Computed values

compound & space group & case & theory & remark & calculated VBM–CBM gap [eV] & experiment \\
\hline
Cr2FePd2 & Cmcm & - & PBEsol+SOC & - & 0.00 & - \\
rhombohedral TiBaO3 & - & - & DFT (LDA) & - & 2.12 & TiBaO3 (tetragonal, P4mm): band gap 3.2 eV \\
Co2PdPt5 & I4/mmm & -1.2% uniaxial strain along [001] & DFT (r2SCAN) & - & 0.00 & - \\
cubic GaRbCs2F6 & No. 225 & - & DFT (r2SCAN) & - & 7.20 & - \\
orthorhombic AgPtMg2 & No. 47 & - & HISS & - & 0.00 & - \\
tetragonal NiCoZrSi2 & No. 119 & uniaxially strained by -1% along [001] & LAK & - & 0.00 & - \\
tetragonal Cu2Sc2Ba3O5Se2 & No. 139 & lattice parameters set to Ba3Sc2Cu2O5S2 values & DFT (r2SCAN) & - & 1.93 & unstrained Cu2Sc2Ba3O5Se2 (I4/mmm): band gap 3.09 eV (powder, diffuse reflectance) \\
Tl5Cl2Br3 & C2/m & - & DFT (PBEsol) & - & 1.91 & - \\
monoclinic AgIrLa2 & No. 11 & - & r2SCAN+rVV10 & - & 0.00 & - \\
enargite-type Cu3PS4 & - & biaxially strained by -0.5% in the (010) plane & MS0 & - & 1.59 & - \\
BaC2 & C2/c & - & DFT (r2SCAN) & doubtful: the cell isn't fully relaxed & 2.67 & - \\
cubic AuWZr2 & No. 225 & - & MS-B86bl & - & 0.00 & - \\